Computed values

- ordered W$_{0.5}$Mo$_{0.5}$Pt (Pmm2), platinum-site gold (Au$_{\mathrm{Pt}}$) (site 1 of 2), 6.25% Au substitution: DFT-PBEsol unit cell dimension a 2.729 Å, unit-cell parameter b 4.469 Å, unit-cell edge length c 4.924 Å, ⟨d$_{NN}$⟩ (dopant site, 12-fold coordination) 2.791 Å, ΔV/V (per-atom volumes) 0.383 %
- GeNi$_6$Si$_5$ (Pm): DFT-PBE unit cell dimension a 5.650 Å, unit-cell parameter b 3.288 Å, unit-cell edge length c 7.774 Å, crystal density 6.519 g/cm3, mean NN distance 2.352 Å, interaxial angle β in the conventional cell 94.55 degrees
- Sb$_2$Se$_2$Te (R3m): PBE+D3(BJ) unit cell dimension a 4.108 Å, unit-cell edge length c 28.58 Å, crystal density 6.310 g/cm3, mean NN distance 2.909 Å, mean interlayer spacing ⟨d⟩ 9.527 Å [measured: a = 4.112, c = 29.495 Å (diffraction)]
- 8H-SZn, sulfur-site phosphorus (P$_{\mathrm{S}}$) (site 3 of 4), 12.5% P substitution: DFT (r2SCAN) unit cell dimension a 3.786 Å, unit-cell edge length c 25.22 Å, ⟨d$_{NN}$⟩ (dopant site, 4-fold coordination) 2.375 Å, ΔV/V (per-atom volumes) 0.063 %
- CaMoO$_4$ (I4$_1$/a): DFT (LDA) unit cell dimension a 5.135 Å, unit-cell edge length c 11.06 Å, crystal density 4.555 g/cm3, mean NN distance 1.872 Å, smallest interatomic separation 1.771 Å [measured: a = 5.226, c = 11.43 Å (scheelite, 298 K, X-ray diffraction), density 4.3 g/cm³ (powellite)]
- CsCl-type LaZn (Pm-3m): DFT-PBE unit cell dimension a 3.758 Å, crystal density 6.389 g/cm3, mean NN distance 3.255 Å, mean bond length at the Zn site for 8-fold coordination 3.255 Å [measured: a = 3.76 Å (B2)]
- Ba$_2$IrO$_4$ (I4/mmm), oxygen-site phosphorus (P$_{\mathrm{O}}$) (next to 1 Ir), sublattice concentration 1/20: DFT (LDA) unit cell dimension a 3.963 Å, unit-cell edge length c 13.35 Å, mean shortest interatomic distance from the doping site 2.214 Å, ΔV/V (per-atom volumes) 3.154 %
- RuSi$_2$ (Fm-3m): DFT-PBEsol unit cell dimension a 5.638 Å, crystal density 5.827 g/cm3, mean NN distance 2.441 Å, mean bond length at the Ru site for 8-fold coordination 2.441 Å